Simulation summary

crystal	space group	system	functional	formation enthalpy [eV per atom]	experiment
Co5Al6	Immm	-	DFT-r2SCAN	-0.46	-
HfMoMn	Imma	-	DFT-r2SCAN	-0.14	-
Pt3Se4	R-3m	-	rev-vdW-DF2	-0.33	-
V5Se2S6	C2/m	-	DFT-r2SCAN	-1.15	-
RbCu2I3	Cmcm	-	r²SCAN+rVV10	-0.69	-
YCoGa3Ge	I4/mmm	-	DFT-r2SCAN	-0.35	-
juangodoyite Na2Cu(CO3)2	-	-	r²SCAN+rVV10	-1.61	-
ordered Mg0.8Cd0.2Se	R3m	-	DFT-HSE06	-1.28	-
RhPt5	P4/mmm	-	DFT-r2SCAN	-0.01	-
Cs2VP4O13	I4mm	-	r²SCAN+U	-2.47	-
rock salt lanthanum antimonide	-	NM calculation	DFT-r2SCAN	-1.53	LaSb (NaCl type, Fm-3m): formation enthalpy = -70.8 kcal/mol
GeSiS3	P2_1/c	-	DFT-HSE06	-0.53	-
RbUO3	Pm-3m	-	DFT-r2SCAN	-3.18	formation enthalpy = -1521 kJ/mol, or -3.153 eV/atom (298.15 K, solution calorimetry)
Ba3(AsO4)2	R-3m	-	r²SCAN+rVV10	-2.59	formation enthalpy = -3421 kJ/mol (298 K)
rock salt yttrium bismuthide	-	-	r²SCAN+rVV10	-1.14	formation enthalpy = -44 kcal/mol (NaCl type)
Co2CuGe2	P-6m2	-	DFT-r2SCAN	0.12	-
copper thiocyanate	P6_3mc	-	DFT-r2SCAN	0.14	-
NbNiAs	Pnma	-	r²SCAN+rVV10	-0.62	-
W2N3	P63/mmc	-	DFT-r2SCAN	-0.19	-
Sc2InN	P6_3/mmc	-	DFT-r2SCAN	-1.33	-
CeB2C	R-3m	-	DFT-r2SCAN	-0.60	-
In2AlAs3	I-4m2	-	DFT-r2SCAN	-0.45	-
KMnI3	Pnma	-	DFT-HSE06	-1.20	-
Ni2GaGe	P2_1/m	-	r²SCAN+rVV10	-0.29	-
ordered K1.5Li1.5P	P3m1	-	DFT-r2SCAN	-0.49	-
Zn2SiSe4	I-4	-	DFT-r2SCAN	-0.69	-
ScCoSn	Pnma	-	DFT-r2SCAN	-0.45	-
CaAuAs	P6_3/mmc	-	r²SCAN+rVV10	-0.98	-
ZrAgIn	F-43m	-	DFT-r2SCAN	-0.15	-
Y13Co2	P-1	-	DFT-r2SCAN	0.03	-
Co2ZrAl	Fm-3m	-	DFT-r2SCAN	-0.51	-
orthorhombic bismuth metasilicate	Cmc2_1	-	DFT-r2SCAN	-1.99	-